Calculated properties

| Compound | Symmetry | Case | Method | Result | lab value |
|---|---|---|---|---|---|
| orthorhombic MDH | Fdd2 | compare: structure | DFT (LDA) | V0 (LDA) 6.82 Å³/atom; LDA-calculated formation enthalpy ΔHf at 0 K -2.000 eV per atom | Mg(OH)2 (P-3m1): formation enthalpy -924.66 kJ/mol (298 K); Mg(OH)2 (P-3m1): volume 8.20 Å³/atom (diffraction) |
| PbGe2I6 | R-3m | - | r2SCAN+rVV10 | ΔHf -0.44 eV per atom | - |
| cubic DyMg7 | Fm-3m | no spin | DFT-PBE | D_calc 2.78 g cm⁻³; DOS at the Fermi level 1.06 per eV per atom | - |
| phenakite-type dilithium tetrafluoroberyllate | - | - | r2SCAN+rVV10 | atomic volume 10.6 Å³/atom | volume 10.82 Å³/atom (diffraction) |